DFT results

According to DFT (PBE), Mn₃S₁₆ in No. 2 has a ρ_calc of 2.14 g/cm³, a formation energy with respect to competing phases of 61 meV per atom and an E_coh of 3.41 eV/atom.

According to hybrid DFT (HSE06), NaF in R3m has a theoretical band gap of 8.3 eV. In experiments on NaF (Fm-3m), the band gap is 11.5 eV (approximate value).

At the DFT (r2SCAN) level, PaMg2 in R-3m shows a largest atomic magnetic moment of 0.55 μ_B, a magnetisation μ_0M of 0.15 T and a spin polarization ratio at the Fermi energy (absolute value) of 44 %.

According to DFT (PBE), ScRb₂Br₃Cl₂ in No. 42 has a V/N of 41 Å3/atom.

At the DFT (PBE) level, BaMnVF6 in R3 shows a largest atomic magnetic moment of 4.11 μ_B, a magnetisation μ_0M of 0.16 T and an energetic preference for ferromagnetism over the lowest-lying alternative ordering of -36 meV per magnetic atom.

At the r2SCAN+U level, Fe₅Na₄O₁₀ in No. 2 (remark: the magnetic order is undecided) shows a largest atomic magnetic moment of 3.99 μ_B, a magnetisation μ_0M of 0.00 T and an energetic preference for ferromagnetism over the lowest-lying alternative ordering of -1 meV per magnetic atom.

At the DFT (r2SCAN) level, GaPtZrLi in No. 216 shows a ρ_calc of 9.60 g/cm³, a formation energy with respect to competing phases of -94 meV per atom and an E_coh of 4.87 eV/atom.

At the DFT (PBE) level, LiLa3Sb2Te3 in P63/mcm shows an E_f of -1.3 eV/atom.

At the DFT (r2SCAN) level, Cu2MnFeS4 in I-42m shows a N(E_F) of 0.321 per eV per atom.

At the r2SCAN+D4 level, C₃N₂Cl₂O₂ in No. 164 shows a ρ_calc of 1.69 g/cm³ and a formation energy with respect to competing phases of 315 meV per atom.

According to hybrid DFT (HSE06), Tl₂CO₃ in No. 36 has a theoretical smallest direct band-gap energy E_g,dir of 3.72 eV.

According to DFT (PBE), elpasolite-type CuKCs₂F₆ has an E_f of -2.3 eV/atom.

According to DFT (r2SCAN), Al₂CdSeS₃ in No. 1 has a r2SCAN electronic dielectric constant of 4.86.

According to hybrid DFT (HSE06), TlInS2-II in R-3m has a theoretical band gap of 1.2 eV. In the lab, TlInS2 (monoclinic layered, C2/c) shows a band gap of 2.23 eV (300 K, optical measurements).

According to DFT (PBE), double perovskite MoCoBa₂O₆ has a largest atomic magnetic moment of 2.52 μ_B, a magnetisation μ_0M of 0.00 T, a spin polarization ratio at the Fermi energy (absolute value) of 0.0 % and an energetic preference for ferromagnetism over the lowest-lying alternative ordering of -12 meV per magnetic atom. In experiments on it, the ordered moment is 2 μB (for Co, 4 K, neutron diffraction).

At the DFT (r2SCAN) level, U₄As₃S₅ in No. 111 (remark: the magnetic order is undecided) shows a largest atomic magnetic moment of 2.39 μ_B, a magnetisation μ_0M of 0.48 T, a spin polarization ratio at the Fermi energy (absolute value) of 71 % and an energetic preference for ferromagnetism over the lowest-lying alternative ordering of 1 meV per magnetic atom.

According to r2SCAN+U, MgNiF6 in R-3 has an E_f of -2.4 eV/atom.

At the r2SCAN+rVV10 level, HfZr2O5Te in Pmmn shows a V/N of 14 Å3/atom.

According to r2SCAN+U, Ca₄SrO₅ in No. 166 has a net magnetization of 0.0 μB/atom.

According to DFT (r2SCAN), Ca2FeClF6 in P4/mmm has a r2SCAN saturation magnetization μ_0M_s of 0.00 T.

At the DFT (PBE) level, NiTaSi₂ in No. 63 shows a net magnetization of 0.0 μB/atom.

At the GW (G0W0@r2SCAN) level, Cd₃SbI₃ in No. 38 (start: r²SCAN) shows a theoretical band gap of 1.7 eV.

According to r2SCAN+rVV10, Ca₂P₂S₆ in No. 14 has a net magnetization of 0.0 μB/atom.

At the a learned potential, harmonic, on a structure that the potential relaxed and DFT didn't level, CaSO₄ in No. 141 shows a minimum optical mode frequency at Γ from a machine-learning force field (MLFF, imaginary modes negative) of 87 cm-1, a ML-potential frequency of the top Gamma-point phonon excluding the LO shift of 1177 cm-1, a lowest cell-doubling zone-boundary phonon frequency (MLIP, imaginary modes shown as negative) of 61 cm-1, a frequency of the most unstable phonon mode with a machine-learned interatomic potential (negative, or 0 if all modes are stable) of 0 cm-1, a MLIP maximum phonon frequency of 1287 cm-1 and an average vibrational frequency calculated with a machine-learned force field of 509 cm-1. Measurements on CaSO4 (Cmcm) find a highest zone-centre phonon of 1160 cm⁻¹ (Raman).